Calculated properties

Au$_{2}$CdGeS$_{4}$ (space group Pmn2$_{1}$, #31) by WC (remark: doubtful) => hole mass (harmonic mean over directions) 0.740 m_e
trigonal Se (space group P3$_{1}$21, #152) by r²SCAN+D3(BJ) => volume 27.0 Å³ per atom; vs observed: volume 27.10 Å³/atom (diffraction)
TaMoS2Te2 (space group P3m1) by PBEsol+DMFT => largest lasting moment of a d shell in the paramagnet 0.098 μB, largest instantaneous moment of a d shell 1.770 μB, mass enhancement of the quasiparticles 1.011
Mg3HfRh8 (space group P3m1) by HSE06 hybrid DFT => density of states within about 0.4 eV of the Fermi level 0.430 states/eV per atom
TiNbCd$_{8}$ (space group P4/m, #83), fixed TiNbAu$_{8}$ cell by HSE06 hybrid DFT => density of states within about 0.2 eV of the Fermi level 0.311 states/eV per atom, spin polarisation near the Fermi level -13.59 %, largest spin moment on one atom 1.636 μB
Ca$_{2}$HfGeO$_{6}$ (space group I4/m, #87) by HSE06 hybrid DFT => calculated smallest direct gap 6.193 eV, median energy of the optical transitions 11.31 eV
CaCrF$_{6}$ (space group R$\bar{3}$m, #166) by GGA-PBEsol => density of states within about 0.2 eV of the Fermi level 0.808 states/eV per atom, spin polarisation near the Fermi level 100 %, largest spin moment on one atom 1.605 μB
In$_{2}$AlN$_{2}$P (space group P3m1, #156) by r2SCAN meta-GGA => formation energy -0.36 eV per atom
NiZn$_{2}$Cu$_{5}$ (space group Pmmm, #47) by GGA-PBEsol => volume 11.7 Å³ per atom
HoNi4C4 (space group P42/nmc) by GGA-PBE => lattice constant a 4.862 Å, lattice constant c 7.256 Å
Zr$_{2}$AuAg (space group Pmma, #51) by PET-OMAD-S (machine-learned potential) (remark: without LO-TO splitting) => highest zone-center phonon 208 cm⁻¹
PdAgBr$_{6}$ (space group C2/m, #12) by optB88-vdW => formation energy -0.72 eV per atom